DFT results

monoclinic Al6P3As2Sb in C2
functional: LAK
remark: doubtful: it includes the strain energy of another functional's geometry
formation energy: -0.57 eV atom⁻¹

monoclinic CoPtNiAl3 in C2/m, (110)-oriented surface, 14.6 Å film
functional: MACE-MPA-0 (machine-learned potential)
surface energy: 1.52 J m⁻²

orthorhombic CsO in Immm
functional: MACE-MPA-0 (machine-learned potential)
average volume per atom: 28.4 Å³ per atom
experiment: volume = 26.11 Å³/atom (diffraction)

β-Y2Si2O7, neutral yttrium interstitial (Y_i), 33-atom cell, from the pure elements
functional: MACE-MPA-0 (machine-learned potential)
formation energy: 3.40 eV

monoclinic Hf2TaS5Se in Cm
functional: PBE+D3(BJ)
average layer spacing d_avg: 5.839 Å

tetragonal BaPbO3, fluorine dopant on an oxygen site (FO) (6-fold site), 16.7% F
functional: DFT-PBEsol
a-axis length: 6.047 Å
unit cell dimension c: 9.076 Å
mean dopant–neighbour distance over the 2 closest atoms: 2.389 Å
relative change in mean atomic volume: 6.074 %

hexagonal LiMg2 in P6_3/mmc, (0001)-oriented surface, 15.1 Å film
functional: DFT-PBE
workfunction: 3.84 eV

L11 CuNi, (11-20)-oriented surface, 6.2 Å film
functional: MACE-MPA-0 (machine-learned potential)
surface energy: 2.05 J m⁻²

Heusler LiPd2Ge in Fm-3m
functional: DFT (LDA)
N(E) within ~0.4 eV of EF: 0.468 states/eV per atom

AgCdSb3 in I4mm, sheet, 2 layers
functional: rVV10
remark: doubtful
workfunction: 4.79 eV

orthorhombic WMoSi4 in Cmmm, (100)-oriented surface, 4.5 Å film
functional: DFT-r2SCAN
surface energy: 2.33 J m⁻²

VCrO2Cl2, sheet
functional: DFT-PBE
remark: doubtful
workfunction: 5.46 eV

rhombohedral TiBiRu2O6 in R3
functional: MACE-MPA-0 (machine-learned potential)
Voigt–Reuss–Hill shear modulus: 22.19 GPa
aggregate Young's modulus Y (VRH): 64.01 GPa
highest phonon frequency at q = 0 for the cell used in the calculation: 555.9 cm^-1
Poisson's ratio νH in the Hill approximation: 0.443
aggregate compressional wave velocity VP: 5.260 km/s
S-wave velocity of the polycrystalline material: 1.689 km/s

cubic BAs in F-43m
functional: DFT-PBEsol
average volume per atom: 13.7 Å³ per atom
experiment: volume = 13.63 Å³/atom (diffraction)

CoNiSi4 in P4/nmm, (100) surface, 3.8 Å film
functional: DFT-PBEsol
surface energy: 1.72 J m⁻²

trigonal MoSnSi in P3_212, (0001)-oriented surface, 7.0 Å film
functional: DFT-PBEsol
workfunction: 4.34 eV

K in Im-3m, (001) surface, 15.6 Å film
functional: DFT-PBEsol
surface energy: 0.13 J m⁻²
experiment: K (bcc, Im-3m): mean surface energy = 0.149 J/m²

trigonal Cd2Hg3Zn3S8 in P3m1
functional: MACE-MPA-0 (machine-learned potential)
formation energy: -0.49 eV atom⁻¹

GeSiP2 in Cm
functional: r2SCAN+D3(BJ)-ATM
formation energy: -0.09 eV atom⁻¹

cubic Cs2TeI6 in Fm-3m, hafnium dopant on a tellurium site (HfTe), 1 in 4
functional: DFT-r2SCAN
a-axis length: 11.87 Å
mean dopant–neighbour distance over the 6 closest atoms: 2.850 Å
relative change in mean atomic volume: -0.569 %

monoclinic Ti4Ni4SnGeSi2 in Pm
functional: DFT-PBEsol
formation energy: -0.72 eV atom⁻¹

Ni2GeSi in P21/m, (010) surface, 3.4 Å film
functional: MACE-MPA-0 (machine-learned potential)
surface energy: 1.26 J m⁻²

triclinic InGaAs2 in P1, neutral arsenic vacancy (VAs) (site 6 of 6), 24-atom cell, from the pure elements
functional: MACE-MPA-0+D3(BJ) (machine-learned potential)
formation energy: 1.41 eV

monoclinic Sn2SSe3 in P2_1/m, 2D form, 2 layers
functional: DFT-r2SCAN
EA: 5.20 eV

trigonal Hf4ZrNbN6 in P3m1
functional: DFT-PBEsol
N(E) within ~0.4 eV of EF: 0.320 states/eV per atom

hexagonal TiMoTe4 in P-6m2, neutral oxygen at an interstitial site (O_i), 24-atom cell
functional: rev-vdW-DF2
N(E) within ~0.4 eV of EF: 0.373 states/eV per atom

monoclinic Cr3Te4, (110)-oriented surface, 3.7 Å film
functional: DFT-PBEsol
surface energy: 0.56 J m⁻²

monoclinic GaAlO3, (100)-oriented surface, 11.8 Å film
functional: PBE0@PBE
calculated min. direct gap: 5.485 eV
experiment: GaAlO3 (alloy, R-3c): band gap = 6.45 eV (film, XPS energy-loss onset)

tetragonal Ti5CN4 in I4/m, tungsten dopant on a titanium site (WTi) (next to 2 C and 4 N), 1 in 15
functional: MACE-MPA-0 (machine-learned potential)
ΔE_sub: 2.40 eV

HfZrSn2Te8, 2D form
functional: DFT-PBEsol
remark: doubtful: it includes the strain energy of another functional's geometry
ΔE_mix vs. isostructural 2D ZrSnTe4 and 2D HfSnTe4: 0.040 meV per atom

rhombohedral NiTiCl6 in R3, 2D form, 1 layer
functional: DFT (LDA)
EA: 5.95 eV

rhombohedral BiSb in R3m
functional: DFT-PBEsol
average volume per atom: 32.4 Å³ per atom